When Sr$_{2}$ScNbO$_{6}$ [Amm2, No. 38] is calculated with MACE-MPA-0 (machine-learned potential), the cell volume per atom is 14 A^3/atom.
We ran MACE-MPA-0 (machine-learned potential) on TaCuAl [Cmmm, No. 65] and found that its min. optical phonon freq. at Γ (imag. as negative) is 90.20 cm-1.
Experimentally, unstrained PbTiO3 (tetragonal, P4mm) has a highest zone-centre phonon of 794 cm⁻¹ (single crystal, A1(LO3) mode, Raman). We ran PET-OMAD-S (machine-learned potential) on tetragonal perovskite PbTiO$_{3}$ (+3% uniaxial strain along [100], other dimensions held) (remark: without LO-TO splitting) and found that its ω$_{max}$(Γ) is 653 cm-1.
We ran PET-OMAD-S (machine-learned potential) on CuPt-ordered InP$_{0.5}$As$_{0.5}$ (-1% uniaxial strain along [0001]) and found that its min. optical phonon freq. at Γ (imag. as negative) is 45.80 cm-1.
We ran PET-MAD-S 1.6 (machine-learned potential) on Ga$_{5}$InSb$_{6}$ [P3m1, No. 156] and found that its VRH shear modulus G is 26.51 GPa, its Hill Young's modulus E$_{H}$ is 66.85 GPa, its elastic stiffness coefficient c$_{11}$ is 86.08 GPa, its elastic stiffness coefficient c$_{12}$ is 28.29 GPa, its elastic stiffness coefficient c$_{13}$ is 23.81 GPa and its elastic stiffness coefficient c$_{33}$ is 95.60 GPa.
We ran PBEsol on KMgYN2 [P-4m2] (at 1 GPa) and found that its cell volume per atom is 21 A^3/atom.
When TiSi$_{2}$TaC$_{4}$ [P3m1, No. 156] (+1.5% uniaxial strain along [0001]) is calculated with MACE-MPA-0 (machine-learned potential), the strain energy E$_{s}$ is 2.566 meV atom⁻¹ and the σ$_{uniaxial}$ (tensile > 0) is 4.496 GPa.
We ran PBEsol on In$_{5}$AlSb$_{6}$ [P-4m2, No. 115] (at 6 GPa) and found that its electron effective mass is 0.04 mₑ.
When a nanosheet of ordered Zn$_{0.5}$Hg$_{0.5}$Br$_{2}$ is calculated with HSE06@PBE, the calculated energy gap is 3.2 eV.
When SnO2 (P42/mnm) is measured, the volume is 11.97 Å³/atom (diffraction). When fluorite-type SnO2 [Fm-3m] is calculated with r²SCAN, the cell volume per atom is 11 A^3/atom.
When ordered Ge$_{0.75}$Si$_{0.25}$O$_{2}$ [Cmmm, No. 65] is calculated with GW (G0W0 from PBE), the calculated E$_{g}$ (direct) is 4.548 eV.
When C15 CaAl$_{2}$ is calculated with AM05, the density of states N(E) averaged over approximately E$_{F}$ ± 0.2 eV is 0.454 states/eV per atom.
We ran PET-OMAD-S+D3(BJ) (machine-learned potential) on TeSe$_{5}$ [C2, No. 5] (at 1.5 GPa) and found that its cell volume per atom is 23 A^3/atom.
When MoSi$_{7}$C$_{8}$ [R3m, No. 160] (at 6 GPa) is calculated with BLYP, the calculated energy gap is 0.0 eV.
When a sheet of CuO (on the lattice of SnO) is calculated with HSE06, the calculated energy gap is 0.0 eV.
When IrCu$_{3}$Al$_{8}$ [C2, No. 5] is calculated with PBE, the density is 5.452 g/cc, the mean nearest-neighbor separation is 2.516 Å, the a-axis length is 7.706 Å, the b-axis lattice constant is 6.085 Å, the unit-cell edge length c is 7.973 Å and the interaxial angle β in the conventional cell is 102.7 deg.